Benchmark for delafossite CuTaN2 (R-3m)

Lattice constant a
- calculated, r2SCAN: 3.143 Å
- expt.: 3.136 Å (293 K, diffraction)

Band gap
- calculated, PBE: 0.50 eV
- calculated, WC: 0.45 eV
- calculated, HSE06: 1.53 eV
- calculated, r2SCAN+D4: 0.74 eV
- calculated, mBJ: 0.86 eV
- calculated, DD-r2SCANH with spin-orbit coupling: 1.14 eV
- calculated, r2SCAN: 0.75 eV
- calculated, GLLB-SC: 1.77 eV
- calculated, LAK: 1.04 eV
- calculated, PBEsol: 0.44 eV
- calculated, RPBE+U: 0.88 eV
- calculated, revPBE: 0.55 eV
- calculated, B3LYP: 2.01 eV
- calculated, TPSS: 0.54 eV
- expt.: 1.5 eV (optical gap, powder, diffuse reflectance)

Volume
- calculated, MACE-MPA-0+D3(BJ) (machine-learned potential): 12.47 Å³/atom
- calculated, r2SCANh: 12.34 Å³/atom
- calculated, HSE06: 12.4 Å³/atom
- calculated, r2SCAN+rVV10: 12.28 Å³/atom
- calculated, PBE: 12.58 Å³/atom
- calculated, B3LYP: 12.76 Å³/atom
- calculated, MACE-MPA-0 (machine-learned potential): 12.73 Å³/atom
- calculated, PET-OMat-S (machine-learned potential): 12.6 Å³/atom
- calculated, r2SCAN: 12.37 Å³/atom
- calculated, LAK: 12.8 Å³/atom
- calculated, PBEsol: 12.27 Å³/atom
- calculated, PET-OMAD-S (machine-learned potential): 12.2 Å³/atom
- calculated, r2SCAN+D4: 12.28 Å³/atom
- expt.: 12.38 Å³/atom (293 K, diffraction)

Lattice constant c
- calculated, r2SCAN: 17.43 Å
- expt.: 17.438 Å (powder)